We ran GW (G₀W₀@PBE) on tetragonal NaAlH<sub>4</sub> (-4.5% biaxial (001) strain at constant perpendicular cell length) and found that its calculated bandgap is 6.78 eV.
When W2TiVO8 (space group Pmmm) (+5.4% shear strain between [010] and [001]) is calculated with PET-OMat-S (machine-learned potential) (remark: doubtful: it relaxed to a cell whose proportions differ from the given one's by over 8%), the elastic strain energy is 4.423 meV atom⁻¹ and the σ<sub>shear</sub> is 2.247 GPa.
When an atomically thin sheet of TlI (biaxial strain ε<sub>∥</sub> = +1%) is calculated with HSE06@PBE, the electron affinity (EA) is 2.50 eV.
When Mg<sub>3</sub>Y<sub>2</sub>Sb<sub>4</sub> (space group P-43m) is calculated with HSE06@PBE, the calculated lowest direct band-gap energy E<sub>dir</sub> is 2.071 eV.
We ran PBEsol on fluorite-type CoSi2 (space group Fm-3m) and found that its volume per atom is 12.6 Å³/atom. Experimentally, it has a volume of 12.87 Å³/atom (diffraction).
We ran PBEsol on ScBN2 (space group Cm) (+2.4% biaxial strain in the (100) plane) and found that its unit-cell edge length a is 23.79 Å, its b is 2.874 Å, its c-axis length is 4.578 Å, its volumetric mass density is 3.562 g/cm3, its average nearest-neighbor distance is 1.712 Å and its minimum first-shell distance around N is 1.415 Å.
When BaRuN<sub>2</sub> (space group R3m) is calculated with PBE (remark: doubtful: it includes the strain energy of another functional's geometry), the E<sub>form</sub> is 0.34 eV/atom.
We ran PET-OMat-S+D3(BJ) (machine-learned potential) on InAlAsSb (space group P3m1) and found that its lowest zone-centre optic mode frequency (negative when imaginary) is 34.40 cm⁻¹.
When SrHgPBr (space group Pmm2) (-1% uniaxial strain along [010]) is calculated with PBE+D3(BJ), the calculated bandgap is 0.45 eV.
When rhombohedral MgHfP2 (space group R-3m) is calculated with PET-OMAD-S (machine-learned potential), the volume per atom is 18.3 Å³/atom.
We ran r2SCAN on VSiC<sub>2</sub> (space group P6<sub>3</sub>mc) (-2.25% strain along [1-100], no Poisson relaxation) and found that its DOS within ~0.2 eV of E<sub>F</sub> is 0.460 states/eV per atom, its elastic strain energy is 7.400 meV atom⁻¹ and its σ (uniaxial, tension positive) is -9.679 GPa.
We ran GLLB-SC on KSrCO<sub>3</sub>F (space group P-6m2) (-2% equibiaxial strain in (0001)) and found that its calculated bandgap is 8.77 eV. In the lab, unstrained KSrCO3F (P-6m2) shows an optical gap of 6.36 eV (single crystal, UV transmission cut-off wavelength).
We ran CHGNet 0.3.0 (machine-learned potential) on GeSi<sub>2</sub> (space group P3m1) and found that its c<sub>44</sub> is 5.01 GPa, its Poisson's ratio from the Hill-averaged bulk and shear moduli is 0.417, its hardness (Vickers, empirical estimate) is 1.644 GPa, its polycrystalline longitudinal sound velocity is 4.807 km/s, its polycrystalline shear wave velocity is 1.810 km/s and its Debye temperature Θ<sub>D</sub> from the average sound velocity is 220.1 K.
When HfTi<sub>2</sub>TaO<sub>8</sub> (space group Imm2) is calculated with r2SCAN+rVV10, the calculated bandgap is 0.00 eV.
When ilmenite NaSbO<sub>3</sub> (space group R-3) is calculated with PBE, the effective mass of electrons is 0.40 m_e.
When AuCdSn<sub>2</sub> (space group P-3m1) is calculated with PET-OMat-S (machine-learned potential), the lowest zone-centre optic mode frequency (negative when imaginary) is 40.72 cm⁻¹.